Computed values

Q: What does PBEsol give for AlCo₂Ti (No. 123)?
A: The length of lattice vector a is 4.062 angstrom, the c is 2.898 angstrom, the mass per unit volume is 6.691 g/cm³ and the avg. NN distance rNN is 2.495 angstrom.

Task: estimate the PBEsol result for brookite (TiO₂).
Answer: length of lattice vector a 5.120 angstrom, b 9.173 angstrom, c 5.444 angstrom, mass per unit volume 4.149 g/cm³, avg. NN distance rNN 1.875 angstrom and minimum distance from O to its nearest neighbors 1.856 angstrom
In the lab, it shows a = 5.145, b = 9.184, c = 5.447 Å (diffraction, on the paper's own axes) and a density of 4.14 g/cm³ (brookite).

Q: What does PBEsol give for Cd₆Ca₂SiGe (No. 99) (-1.6% uniaxial strain along [001])?
A: The length of lattice vector a is 6.221 angstrom, the c is 5.912 angstrom, the mass per unit volume is 6.207 g/cm³, the avg. NN distance rNN is 2.755 angstrom, the minimum distance from Ge to its nearest neighbors is 2.563 angstrom and the longest Ge bond length in the first coordination shell is 2.748 angstrom.

Task: estimate the rev-vdW-DF2 result for Pb₂SbTaO₆ (No. 25).
Answer: length of lattice vector a 3.961 angstrom, b 8.037 angstrom, c 5.110 angstrom, mass per unit volume 8.299 g/cm³ and avg. NN distance rNN 2.068 angstrom

Task: estimate the PBE+D3(BJ) result for CuO (No. 194).
Answer: length of lattice vector a 3.205 angstrom, mass per unit volume 5.242 g/cm³, avg. NN distance rNN 1.851 angstrom, minimum distance from O to its nearest neighbors 1.850 angstrom and longest O bond length in the first coordination shell 1.851 angstrom
In the lab, CuO (tenorite, C2/c) shows a density of 6.509 g/cm³ (299 K, X-ray density).

Task: estimate the PBEsol result for CdZnO2 (P3m1) (+0.75% uniaxial strain along [0001]).
Answer: length of lattice vector a 3.375 angstrom, c 17.00 angstrom, mass per unit volume 6.235 g/cm³, avg. NN distance rNN 2.050 angstrom, minimum distance from Zn to its nearest neighbors 1.943 angstrom and longest Zn bond length in the first coordination shell 2.033 angstrom

Q: What does PBEsol give for Na₅Cl₄Br (No. 166) (+1.2% biaxial strain in the (0001) plane)?
A: The length of lattice vector a is 4.050 angstrom, the c is 48.50 angstrom, the mass per unit volume is 2.435 g/cm³, the avg. NN distance rNN is 2.833 angstrom, the minimum distance from Na to its nearest neighbors is 2.822 angstrom and the longest Na bond length in the first coordination shell is 2.924 angstrom.

Q: What does PBE give for ZnSO₄ (No. 216) (at 6 GPa)?
A: The length of lattice vector a is 7.679 angstrom, the mass per unit volume is 2.368 g/cm³, the avg. NN distance rNN is 1.526 angstrom, the minimum distance from O to its nearest neighbors is 1.458 angstrom, the longest O bond length in the first coordination shell is 1.458 angstrom and the ΔV/V is -6.732 %.
In the lab, ZnSO4 (zinkosite, Pnma) at ambient pressure shows a density of 3.883 g/cm³ (298 K).

Task: estimate the PBEsol result for Zn₃Mg₄O₇ (No. 166) (+0.75% uniaxial strain along [0001]).
Answer: length of lattice vector a 2.998 angstrom, c 51.55 angstrom, mass per unit volume 5.034 g/cm³, avg. NN distance rNN 2.112 angstrom, minimum distance from O to its nearest neighbors 2.101 angstrom and longest O bond length in the first coordination shell 2.143 angstrom

Q: What does PBEsol give for GeSiN₂O (No. 4) (+1% uniaxial strain along [010])?
A: The length of lattice vector a is 5.380 angstrom, the b is 5.051 angstrom, the c is 5.399 angstrom, the mass per unit volume is 3.667 g/cm³, the avg. NN distance rNN is 1.709 angstrom and the minimum distance from O to its nearest neighbors is 1.644 angstrom.

Task: estimate the r2SCAN result for ZrHf₂CN (No. 160) (-0.5% biaxial strain in the (0001) plane).
Answer: length of lattice vector a 3.258 angstrom, c 23.83 angstrom, mass per unit volume 10.79 g/cm³, avg. NN distance rNN 2.231 angstrom, minimum distance from C to its nearest neighbors 2.213 angstrom and longest C bond length in the first coordination shell 2.368 angstrom

Q: What does PBE give for AlIn₃As₄ (No. 8) (+2% uniaxial strain along [100])?
A: The length of lattice vector a is 14.49 angstrom, the b is 4.275 angstrom, the c is 7.385 angstrom, the mass per unit volume is 4.955 g/cm³, the avg. NN distance rNN is 2.587 angstrom and the minimum distance from In to its nearest neighbors is 2.646 angstrom.